First-principles data

r²SCAN gives the (11-20) surface of rhombohedral CuMg2Ca2 (R-3m) (7.8 Å thick film) an electron work function of 3.3 eV.
LDA gives the (001) surface of monoclinic yttrium pentaphosphide (P21/m) (15.5 Å thick film) a calculated VBM–CBM gap of 0.0 eV.
HSE gives the neutral V_Al defect (site 1 of 6) in monoclinic Al6P3As2Sb (Cm) (36 atoms per supercell) (remark: doubtful) a calculated max. energy gap near EF of 0.435 eV.
r²SCAN predicts that the (110) surface of IrPtSi (F-43m) (8.0 Å film) has an electronic DOS in a window of about ±0.2 eV centered on the Fermi energy of 0.483 states/eV per atom.
GGA-PBEsol gives the (100) surface of rutile vanadium dioxide (4.5 Å thick film) a γ_surf of 0.8 J/m².
GW (G₀W₀@r2SCAN) predicts that tetragonal PbCaBa (P4/nmm) has a calculated VBM–CBM gap of 0.7 eV.
HSE06+D3 predicts that a two-dimensional structure of rhombohedral tin diselenide (R-3m) (layer number N = 1) has a calculated VBM–CBM gap of 1.6 eV. Experimentally, bulk SnSe2 (1T layered hexagonal (trigonal), P-3m1) has a band gap of 1.0 eV (optical absorption).
optB88-vdW predicts that the (001) surface of tetragonal In6Pt4Ba (I-42m) (14.9 Å thick film) has an electronic DOS in a window of about ±0.2 eV centered on the Fermi energy of 0.487 states/eV per atom.